Compound  Symmetry  Case  Functional  Result  expt.
monoclinic SnSiO₄  C2  +2% biaxial strain parallel to (010)  LDA  lattice constant a 5.266 Å; lattice constant b 9.126 Å; lattice constant c 8.870 Å; density 3.285 g/cm³; mean distance to the nearest neighbour 1.690 Å; shortest distance from Sn to its first shell of neighbours 1.903 Å  -
orthorhombic Al₄NiDy  Cmcm  -  PBE  lattice constant a 4.061 Å; lattice constant b 15.38 Å; lattice constant c 6.629 Å  a = 4.042, b = 15.323, c = 6.589 Å (polycrystal, 1.6 K, neutron powder diffraction, on the paper's own axes)
GeSi3C3Sn  P3m1  -  rev-vdW-DF2  lattice constant a 3.092 Å; lattice constant c 13.79 Å; density 4.530 g/cm³; mean distance to the nearest neighbour 2.010 Å  -
MoWSe₄  -  2D form  r2SCAN  lattice constant a 3.301 Å; lattice constant b 5.938 Å; mean distance to the nearest neighbour 2.544 Å; height between the outermost atoms 3.734 Å  -
orthorhombic PbLaLiP₂  Pmmm  -  PBEsol  lattice constant a 4.025 Å; lattice constant b 4.125 Å; lattice constant c 6.402 Å; density 6.484 g/cm³; mean distance to the nearest neighbour 2.673 Å  -
M'-TaYO₄  -  +1.2% biaxial strain parallel to (001)  PBEsol  lattice constant a 5.166 Å; lattice constant b 5.487 Å; lattice constant c 5.246 Å; density 7.510 g/cm³; mean distance to the nearest neighbour 1.982 Å; shortest distance from Y to its first shell of neighbours 2.266 Å  TaYO4 (M' monoclinic, P2/c): density 7.55 g/cm³ (lightly doped phosphor); TaYO4 (P2/c): a = 5.11, c = 5.292 Å (XRD, on the paper's own axes)
Sc2AsPO8  I-4m2  +1.5% biaxial strain in the (001) plane  r2SCAN  lattice constant a 6.779 Å; lattice constant c 5.918 Å; density 3.954 g/cm³; mean distance to the nearest neighbour 1.713 Å; shortest distance from Sc to its first shell of neighbours 2.154 Å; longest distance from Sc to its first shell of neighbours 2.314 Å  -
monoclinic HgCd₇S₈  Cm  -  PBEsol  lattice constant a 13.46 Å; lattice constant b 8.266 Å; lattice constant c 7.160 Å; density 5.185 g/cm³; mean distance to the nearest neighbour 2.526 Å; β of the conventional cell 90.00 °  -
Cu2CdSnO4  P-3m1  -  PBEsol  lattice constant a 3.407 Å; lattice constant c 11.45 Å; density 6.093 g/cm³; mean distance to the nearest neighbour 1.894 Å  -
Pt2Pd2GeSi3  Pm  -  r2SCAN  lattice constant a 5.633 Å; lattice constant b 3.579 Å; lattice constant c 6.075 Å; density 10.30 g/cm³; mean distance to the nearest neighbour 2.438 Å; β of the conventional cell 90.09 °  -
L10 ZnPd  -  -1.6% uniaxial deformation along [001]  PBEsol  lattice constant a 2.870 Å; lattice constant c 3.318 Å; density 10.44 g/cm³; mean distance to the nearest neighbour 2.621 Å; shortest distance from Pd to its first shell of neighbours 2.621 Å; longest distance from Pd to its first shell of neighbours 2.870 Å  unstrained ZnPd (P4/mmm): a = 2.899, c = 3.346 Å (diffraction)
orthorhombic FeLi₃N₂  Ibam  -  PBEsol  lattice constant a 4.753 Å; lattice constant b 9.399 Å; lattice constant c 4.612 Å; density 3.375 g/cm³; mean distance to the nearest neighbour 1.974 Å; shortest distance from N to its first shell of neighbours 1.888 Å  a = 4.872, b = 9.677, c = 4.792 Å (powder, X-ray diffraction, on the paper's own axes)
Ti3Co3Ge2Si  P-62m  -  PBEsol  lattice constant a 6.078 Å; lattice constant c 3.658 Å; density 7.006 g/cm³; mean distance to the nearest neighbour 2.420 Å  -
Sc3Nb3Ni10B4  Amm2  -  PBE  lattice constant a 2.922 Å; lattice constant b 13.12 Å; lattice constant c 12.78 Å  -
Ga₂InSb₃Te₉  -  2D form  PBEsol  lattice constant a 7.171 Å; mean distance to the nearest neighbour 2.881 Å; height between the outermost atoms 7.000 Å  -
C40 CrSi₂  P6₂22  -  r2SCAN  lattice constant a 4.366 Å; lattice constant c 6.316 Å; density 5.167 g/cm³; mean distance to the nearest neighbour 2.453 Å; shortest distance from Si to its first shell of neighbours 2.452 Å; longest distance from Si to its first shell of neighbours 2.525 Å  a = 4.428, c = 6.369 Å (hexagonal CrSi2 type, 300 K), density 4.9 g/cm³